| formula | symmetry | system | functional | remark | result | expt. |
|---|---|---|---|---|---|---|
| 1T-vanadium(IV) sulfide | - | at the lattice parameters of TiS₂ | rev-vdW-DF2 | - | nearest-neighbor distance averaged over all atoms 2.393 Å; mean V-site bond distance (CN = 6) 2.393 Å | - |
| FeCo₂PtNi₄ | P4̄m2, tetragonal | - | EAM (force field) | - | softest optical mode frequency at q = 0 (negative if unstable) 116.0 1/cm | - |
| Ti4SeS7 | - | sheet, +1.5% uniaxial strain along a shortest lattice vector | GGA-PBEsol | doubtful: the cells may differ in a second way, such as a distortion that only some of them made, so their differences needn't come from the stated change | ionisation energy 5.70 eV | - |
| baddeleyite-type TaNO | - | -4.5% (001) biaxial strain, out-of-plane dimension fixed | GGA-PBE | - | electron effective mass m* 0.62 m_e | - |
| FeCo₂Ni | Pmm2, orthorhombic | - | PET-OMat-S (machine-learned potential) | - | B0 175 GPa | - |
| cubic tripotassium bismuthide | - | +1% strain applied along the [110] axis | SevenNet-l3i5+D3(BJ) (machine-learned potential) | without LO-TO splitting | ω_max(Γ) 115 1/cm | - |
| Pb₃Ti₂SnO₉ | P4mm, tetragonal | - | GGA-PBEsol | - | hole effective mass mh* harmonically averaged over directions 0.574 m_e | - |
| In₃Ga | Cmmm, orthorhombic | (100) in-plane biaxial strain of -3% | GGA-PBE | doubtful | average vF 11.10 10⁵ m/s | - |
| BeHgZn2Te4 | I-42m | - | GGA-PBE | doubtful: it includes the strain energy of another functional's geometry | ΔE relative to the Pmm2 ordered structure (29% unlike pairs) 0.426 meV per atom | - |
| Hf₂TiNbN₄ | Imma, orthorhombic | Imma-type order, 46% pairs of dissimilar atoms | r²SCAN | - | electronic density of states near the Fermi level (within about 0.4 eV) 0.355 states/eV per atom; relative energy E_rel (reference: P2/m ordering) 0.445 meV per atom | - |
| Mg₃ZnO₄ | R3̄m, rhombohedral | -0.5% strain applied along the [112̄0] axis | MACE-MPA-0 (machine-learned potential) | - | softest optical mode frequency at q = 0 (negative if unstable) 113.3 1/cm | - |
| HfZrNb₂O₈ | Pmm2, orthorhombic | (001) in-plane biaxial strain of +2.25% | GGA-PBE | - | a-axis lattice constant 3.658 Å; b 3.669 Å; unit-cell parameter c 10.25 Å; density 7.041 g cm⁻³; nearest-neighbor distance averaged over all atoms 2.074 Å; distance from niobium to the closest atom in its first coordination shell 2.060 Å | - |
| N-phase sodium metaniobate | - | - | MACE-MPA-0 (machine-learned potential) | - | elastic tensor component C44 31.77 GPa; Poisson's ratio from the Hill-averaged bulk and shear moduli 0.318; polycrystalline longitudinal sound velocity 5.913 km s⁻¹; speed of sound (shear waves, polycrystal) 3.054 km s⁻¹; θD^el 437.4 K | - |
| LiAgSe | P4/nmm, tetragonal | (001) in-plane biaxial strain of +2% | PBE+D3(BJ) | - | V/N 17.7 Å^3/atom | - |
| Ge₃Si | P3m1, trigonal | -1.2% strain applied along the [11̄00] axis | GGA-PBEsol | - | a-axis lattice constant 3.928 Å; unit-cell parameter c 13.07 Å; density 4.642 g cm⁻³; nearest-neighbor distance averaged over all atoms 2.414 Å; distance from germanium to the closest atom in its first coordination shell 2.405 Å; maximum first-shell bond length around germanium 2.469 Å | - |
| CuAlCr4S8 | F-43m | - | GGA-PBE | - | V/N 17.7 Å^3/atom | - |
| Ca3ZnF8 | Cmmm | -3.6% biaxial strain in the (100) plane, other dimensions held | GGA-PBEsol | - | energy difference ΔE with respect to the unstrained lattice 28.51 meV per atom; average in-plane normal stress (+ tensile, − compressive) -8.981 GPa | - |
| monoclinic gallium sesquioxide | - | +1% strain applied along the [010] axis | GFN1-xTB (tight binding) | - | energy difference ΔE with respect to the unstrained lattice 0.510 meV per atom; σ_uniaxial (tensile > 0) 1.494 GPa | - |
| Mg₃Si₂GeAs₆ | P31m, trigonal | - | MACE-MPA-0 (machine-learned potential) | - | V/N 25.7 Å^3/atom | - |
| rubidium-intercalated graphite (RbC₈) | - | - | r²SCAN | doubtful | electronic density of states near the Fermi level (within about 0.4 eV) 0.175 states/eV per atom | - |
| CsO3Cl | Pmn21 | +3% biaxial strain in the (100) plane | LDA | - | V/N 17.5 Å^3/atom | unstrained CsO3Cl (R3m): volume = 19.67 Å³/atom (298 K, diffraction) |
| Ba₃HfTi₂O₉ | P4/mmm, tetragonal | +2% strain applied along the [001] axis | optB88-vdW | - | electron effective mass m* 0.66 m_e | - |
| Pb₂TiSnO₆ | Pmm2, orthorhombic | +2% (100) biaxial strain, out-of-plane dimension fixed | GGA-PBEsol | - | energy difference ΔE with respect to the unstrained lattice 7.732 meV per atom; average in-plane normal stress (+ tensile, − compressive) 4.842 GPa | - |
| Ir₂PtNiSi₄ | Pm, monoclinic | +1.2% strain applied along the [100] axis | PET-OMat-S (machine-learned potential) | - | V/N 14.2 Å^3/atom | - |
| CaMg₄Zr | P6̄m2, hexagonal | - | MACE-MPA-0 (machine-learned potential) | - | softest optical mode frequency at q = 0 (negative if unstable) 74.19 1/cm | - |
| Pb₂TeSeO₆ | Pm, monoclinic | -1% strain applied along the [010] axis | PBE0@PBE | - | theoretical VBM–CBM gap 4.25 eV | - |
| Ta₂W₃ | Fmmm, orthorhombic | -1% strain applied along the [100] axis | EAM (force field) | - | energy difference ΔE with respect to the unstrained lattice 1.399 meV per atom; σ_uniaxial (tensile > 0) -2.697 GPa | - |
| Hf2ZrTiO8 | I-42m | - | GW (G0W0@PBE) | - | theoretical smallest direct gap 5.388 eV | - |
| TaNb2AsO10 | Amm2 | - | optB88-vdW | doubtful | electron effective mass m* 2.99 m_e | - |
| Ga₅P₂As₂Sb | Cm, monoclinic | +2% (001) biaxial strain, out-of-plane dimension fixed | LDA | - | theoretical VBM–CBM gap 0.18 eV | - |
| RuCoNiSi₆ | Imm2, orthorhombic | - | GGA-PBEsol | - | a-axis lattice constant 3.785 Å; b 5.557 Å; unit-cell parameter c 11.50 Å; density 5.315 g cm⁻³; nearest-neighbor distance averaged over all atoms 2.324 Å | - |
| TbGaAs | P6̄m2, hexagonal | - | LDA | - | average vF 1.389 10⁵ m/s; DOS spin polarization near EF -75.02 %; largest local magnetic moment (spin contribution) 6.424 μB | - |